Simulation summary

## wurtzite silicon carbide, +0.75% biaxial strain parallel to (101̄0)
GW (G₀W₀@PBEsol) results
computed VBM–CBM gap: 3.1 eV
measured: unstrained SiC (P63mc): band gap = 3.33 eV (optical)

## WZ indium phosphide, uniaxial ε_[0001] = +4.5%, ε_⊥ = 0
PBE0 results
computed VBM–CBM gap: 1.5 eV
measured: InP (P63mc): band gap = 1.42 eV (nanostructure, 300 K, photoluminescence)

## strontium titanium zirconium oxide Sr₂TiZrO₆ (P4/mmm, #123)
PBEsol results
computed VBM–CBM gap: 2.4 eV

## scandium gallium aluminum oxide ScGa₂AlO₆ (R3, #146), uniaxial [0001] strain of -2.4%
GLLB-SC results
computed VBM–CBM gap: 6.7 eV

## D022 tantalum trialuminide
vdW-DF-cx results
computed VBM–CBM gap: 0.0 eV
measured: band gap = 0 eV (metallic, no gap)

## wurtzite boron nitride, uniaxial [0001] strain of -3%
GW (G₀W₀@PBE) results
computed VBM–CBM gap: 6.9 eV
measured: unstrained BN (phase not stated): band gap = 6.4 eV (300 K, indirect)

## GaAlN2 (P3m1)
GW (G₀W₀@LDA) results
computed VBM–CBM gap: 4.1 eV

## CaRuO₂S (P4/mmm, #123)
AM05 results
computed VBM–CBM gap: 0.0 eV